First-principles data

compound; space group; case; functional; result; experimental value
Pb2Fe4O8·H2O; P1; -; r2SCAN+rVV10; V/N 13.2 A^3/atom; -
VMn2O6; P4_2/mnm; transition: Curie; r2SCAN+U fit to orders, mean field; T_C^MFA (total-energy mapping) 279 K; -
PdSr2O3; Immm; -; DD-r2SCANH with spin-orbit coupling; offset of the lowest direct gap above the band gap computed with DD-r²SCANH 0.29 eV; -
PdTiSb; P4/nmm; -; GGA-PBE; V/N 18.7 A^3/atom; -
AuAgSe3; P2_1/m; -; r2SCAN+rVV10; "calculated density 7.30 g/cm3; formation energy with respect to competing phases 112 meV per atom; atomization energy per atom 3.01 eV/atom; electronic DOS g(E_F) 0.37 per eV per atom"; -
Lu2TlCl7; R3; -; HSE; "calculated min. direct gap 5.83 eV; calculated density 4.53 g/cm3; formation energy with respect to competing phases 40 meV per atom"; -
CsAlTeS; P-1; -; HSEsol; formation energy from the elements -1.21 eV/atom; -
γ-AlNaO2; -; -; r²SCAN; V/N 12.4 A^3/atom; -
BiNiCe; F-43m; -; r²SCAN; V/N 24.2 A^3/atom; -
SnRh6CrC; F-43m; -; GGA-PBE; V/N 13.9 A^3/atom; -
SiHBr3; Pnma; -; r2SCAN+D4; formation energy from the elements -0.69 eV/atom; -
CoGe; P6/mmm; -; GGA-PBE; calculated E_g 0.00 eV; CoGe (P213): band gap 0 eV (metallic, no gap)